DFT results

| Formula | Symmetry | System | Functional | Remark | Result | measured |
|---|---|---|---|---|---|---|
| ZrHfCN | I-4m2 | - | r²SCAN | - | DOS within ~0.2 eV of EF 0.216 states/eV per atom | - |
| TaNb2Ru | F-43m | on the lattice of TaV2Ru | rMS-RPBEl | - | DOS within ~0.2 eV of EF 0.510 states/eV per atom; Fermi velocity averaged over the Fermi surface 5.736 10⁵ m/s | - |
| SrAgCuZn | R3m | - | PBEsol | - | K0 50 GPa | - |
| tetragonal Zn2STe | #122 | - | r²SCAN+SOC | - | V/N 24 A^3/atom | - |
| sinoite (Si2N2O) | - | strained +1.12% in shear between [001] and [100] | r²SCAN | - | εs 6 | unstrained Si2N2O (orthorhombic, Cmc21): static permittivity 6.1 (ceramic, sintered with Li2O additive) |
| trigonal Sc5LaN6 | #164 | - | BEEF-vdW | - | V/N 13 A^3/atom | - |
| monoclinic Bi2OS2 | #12 | - | SevenNet-0+D3(BJ) (machine-learned potential) | without LO-TO splitting | highest Γ-point phonon frequency 476 cm^-1 | - |
| rhombohedral Pb4SSe2Te | #160 | - | HSE06 | - | formation energy per atom -0.6 eV per atom | - |
| cubic Mg3NBi | #221 | - | HSE06 | - | calculated Eg^dir 1.466 eV; directionally averaged hole effective mass (harmonic mean) 0.155 m_e | - |
| cubic Cu3Cr | #221 | - | SevenNet-l3i5 (machine-learned potential) | not the ground state | V/N 13 A^3/atom | - |
| triclinic RuLaBa2O6 | #2 | P = 8 GPa | AM05 | not the ground state | highest spin moment of any atom 1.922 μ_B | RuLaBa2O6 (P-1) at ambient pressure: ordered moment 1.96 μB (powder, for Ru, neutron diffraction) |
| Ga2TeS | R3m | at 2 GPa | HSE06+D3(BJ) | - | calculated E_gap 1.1 eV | - |
| Mg4ZnSe2Te3 | R3m | - | HSE06 | - | calculated E_gap 1.9 eV | - |
| orthorhombic Al3Hg2ZnSc6 | #65 | - | PET-OMAD-S (machine-learned potential) | - | V/N 19 A^3/atom | - |
| MgCd2S2Se | Imm2 | - | r²SCAN | - | cell parameter a 4.170 angstrom; unit-cell parameter b 4.183 angstrom; c-axis length 17.61 angstrom; mass density 4.242 g/cm³; average nearest-neighbor distance 2.523 angstrom | - |
| rhombohedral LiBa2O2Br | #166 | - | PBEsol | - | average electron effective mass 0.45 m_e | - |